Computed values

Formula & Symmetry & System & Method & Result & experiment \\
\hline
zinc-blende AlAs & F-43m & - & LC-ωPBE & calculated energy gap 6.25 eV & band gap = 2.2 eV (298 K) \\
fcc Ir & Fm-3m & -0.8% uniaxial strain along [110] & rMS-RPBEl & density of states N(E) averaged over approximately E_F ± 0.2 eV 0.862 states/eV per atom; average v_F 8.206 10⁵ m/s; direction-averaged Drude plasma frequency 10.80 eV; ρ_0λ averaged over transport directions 3.716 10⁻¹⁶ Ω m²; strain energy 1.896 meV/atom; uniaxial stress σ (positive in tension) -5.477 GPa & Ir (Fm-3m): product of resistivity and mean free path = 3.8 10⁻¹⁶ Ω m² (film, 295 K, by Fuchs' model, Fuchs-Sondheimer fit of resistivity against thickness) \\
Ga7AlN8 & P3m1 & - & HSE06+BSE & refractive index n at 589 nm with electron-hole interaction 2.340 & - \\
Al1 N2 Sc1 & Cmmm, orthorhombic & - & optPBE-vdW & frequency of the highest optical mode at Γ in the computed cell 763.9 cm-1 & - \\